{"compound": "Sc3Te4", "space_group": "Pbam", "system": "neutral V_Sc center (site 2 of 2), periodic cell with 28 atoms", "method": "MS0", "electronic DOS in a window of about ±0.4 eV centered on the Fermi energy [states/eV per atom]": 0.146}
{"compound": "Al2B5N7", "space_group": "Cm", "system": "neutral B vacancy (site 2 of 3), 42-atom cell", "method": "PBEsol+SOC", "cell spin magnetic moment [μ_B]": 0.999, "largest local spin magnetic moment μ_spin [μ_B]": 0.461, "maximum absolute site-resolved orbital moment m_orb [μ_B]": 0.001}
{"compound": "ZrCuAl2", "space_group": "C2/m", "system": "Nb_Zr center (16-fold site), 1 in every 9 substituted", "method": "SevenNet-0 (machine-learned potential)", "substitutional energy [eV]": 0.3}
{"compound": "ordered Hf0.2Ti0.8Te2", "space_group": "P-3m1", "system": "S_Te center (site 5 of 5), 1 in every 30 substituted", "method": "optPBE-vdW", "electronic DOS in a window of about ±0.4 eV centered on the Fermi energy [states/eV per atom]": 0.520}
{"compound": "Zn3CdHg2S6", "space_group": "P1", "method": "LDA", "remark": "doubtful: it includes the strain energy of another functional's geometry", "ΔE_mix vs. Cmc21 Cd2HgS3 and Cmc21 Zn2HgS3 [meV per atom]": 5.468}
{"compound": "MnPd4Al5", "space_group": "P4/mmm", "system": "(110) face, 8.5 Å slab", "method": "PBEsol+DMFT", "highest long-lived on-site d-electron moment in the paramagnetic (PM) phase [μ_B]": 2.982, "largest instantaneous d-shell magnetic moment [μ_B]": 3.232}
{"compound": "Ti4N", "space_group": "Pm-3m", "method": "PET-OMAD-S (machine-learned potential)", "longitudinal wave velocity of the polycrystalline aggregate [km s⁻¹]": 6.974, "vt (polycrystal) [km s⁻¹]": 3.619, "ΘD (elastic) [K]": 500.3}
{"compound": "NbPd2", "system": "(110) slab, t ≈ 9 Å, outermost Nb atoms replaced with Ta", "method": "vdW-DF3-opt1", "electronic DOS in a window of about ±0.2 eV centered on the Fermi energy [states/eV per atom]": 0.776}
{"compound": "TaNbMoAl9", "space_group": "Cm", "system": "neutral Al vacancy (next to 8 Al, 3 Mo and 1 Ta), 36-atom cell", "method": "r2SCAN", "average displacement of first-nearest-neighbor atoms away from the defect site [Å]": -0.043, "maximum atomic displacement in the host lattice [Å]": 0.172}
{"compound": "TiV2WN2", "space_group": "Imm2", "method": "HSE06", "electronic DOS in a window of about ±0.2 eV centered on the Fermi energy [states/eV per atom]": 0.474}
{"compound": "RbAg3Se2", "space_group": "P-3m1", "system": "Cl substituting for Se, 1 in 12", "method": "MACE-MPA-0 (machine-learned potential)", "substitutional energy [eV]": 0.1}
{"compound": "orthorhombic perovskite SrSnO3", "space_group": "Pnma", "system": "S_O center (5-fold site), 1 in every 24 substituted", "observed": "undoped SrSnO3 (Pnma): band gap = 4.1 eV", "method": "M08-SO", "calculated largest gap near EF [eV]": 5.610, "calculated occupied-unoccupied gap [eV]": 5.610}
{"compound": "ordered CsCuCdSe0.5S1.5", "space_group": "Cm", "method": "r²SCAN+rVV10", "electron effective mass [mₑ]": 0.37}
{"compound": "TiCr", "space_group": "P63/mmc", "system": "Fe_Cr center, 1 in every 18 substituted", "method": "r2SCAN", "substitutional energy [eV]": -0.7}
{"compound": "ordered Ca2AsBr0.25Cl0.25I0.5", "space_group": "P2/m", "method": "r2SCAN", "calculated bandgap energy [eV]": 1.8}
{"compound": "MgCuAs", "space_group": "P63mc", "system": "(10-10) face, 10.6 Å slab", "method": "r²SCAN+rVV10", "surface energy [J/m2]": 1.3}
{"compound": "AuCu2GaS4", "space_group": "I-42m", "system": "As_S center, 1 in every 16 substituted", "method": "HSEsol", "electronic DOS in a window of about ±0.4 eV centered on the Fermi energy [states/eV per atom]": 0.421}
{"compound": "YB2C2", "space_group": "I4/mcm", "system": "Ta substituting for Y, 1 in 8", "method": "PBEsol", "unit-cell edge length a [Å]": 5.315, "c lattice constant [Å]": 6.891, "doped-site bond distance d_avg, averaged over the 16 nearest neighbours [Å]": 2.619, "relative variation of the volume per atom [%]": -2.518}
{"compound": "HfRh6SiP3", "space_group": "P-6", "system": "C_P center, 16.7% C-doped", "method": "r2SCAN", "electronic DOS in a window of about ±0.4 eV centered on the Fermi energy [states/eV per atom]": 0.427}
{"compound": "InGa6As4Sb3", "space_group": "P1", "system": "neutral V_Sb center (site 1 of 3), periodic cell with 28 atoms", "method": "r2SCAN", "calculated occupied-unoccupied gap [eV]": 0.000}
{"compound": "perovskite-type TbRh3B", "system": "neutral V_Tb center, 35-atom supercell, referenced to the pure elements", "method": "SOGGA", "remark": "doubtful: it includes the strain energy of another functional's geometry", "formation enthalpy [eV]": 6.4}
{"compound": "Zr3TiN", "space_group": "C2/m", "method": "PBEsol", "electronic DOS in a window of about ±0.4 eV centered on the Fermi energy [states/eV per atom]": 0.986}
{"compound": "ordered Pb4SnS2.5Te2.5", "space_group": "P1", "method": "HSE06", "calculated largest gap near EF [eV]": 0.854, "calculated occupied-unoccupied gap [eV]": 0.854}
{"compound": "Cd2ZnS2Te", "space_group": "Imm2", "method": "Stillinger-Weber (force field)", "remark": "without LO-TO splitting", "highest optical phonon frequency at Γ [cm-1]": 423}
{"compound": "Rb2PdO2", "space_group": "Cmc21", "system": "(010) face, 11.2 Å slab", "method": "r²SCAN+D3(BJ)", "surface energy [J/m2]": 0.8}
{"compound": "ordered CdSe0.5Te0.5", "space_group": "Pmn21", "system": "(100) face, 8.9 Å slab", "method": "PBEsol", "ionization energy [eV]": 5.5}
{"compound": "SrNiGe3", "space_group": "I4mm", "system": "Co_Ni center, 1 in every 5 substituted", "method": "r2SCAN", "electronic DOS in a window of about ±0.4 eV centered on the Fermi energy [states/eV per atom]": 0.339}
{"compound": "Ca3Pd7Ag2", "space_group": "C2/m", "system": "neutral Pd vacancy (6-fold site), 36-atom cell, from the pure elements", "method": "r2SCAN", "formation enthalpy [eV]": 1.7}
{"compound": "chalcopyrite AgGaS2", "space_group": "I-42d", "system": "Pb substituting for Ga, 1 in 16", "observed": "undoped AgGaS2 (I-42d): band gap = 2.56 eV", "method": "HSE06", "calculated largest gap near EF [eV]": 0.691, "calculated occupied-unoccupied gap [eV]": 0.576, "cell spin magnetic moment [μ_B]": 1, "largest local spin magnetic moment μ_spin [μ_B]": 0.144}
{"compound": "Ba2Pd4AuSn3", "space_group": "P-4m2", "system": "neutral Au vacancy, 40-atom cell, from the pure elements", "method": "OFR2", "remark": "doubtful: it includes the strain energy of another functional's geometry", "formation enthalpy [eV]": 1.1}
{"compound": "Heusler MnCo2Si", "space_group": "Fm-3m", "observed": "ordered moment = 3.57 μB (Heusler, for Mn)", "method": "MS-B86bl", "electronic DOS in a window of about ±0.4 eV centered on the Fermi energy [states/eV per atom]": 0.308, "DOS spin polarization near EF [%]": 97.84, "largest local spin magnetic moment μ_spin [μ_B]": 3.052}
{"compound": "RbAgHgSe2", "space_group": "C2/m", "system": "(010) face, 6.6 Å slab", "method": "HSEsol", "calculated bandgap energy [eV]": 1.9}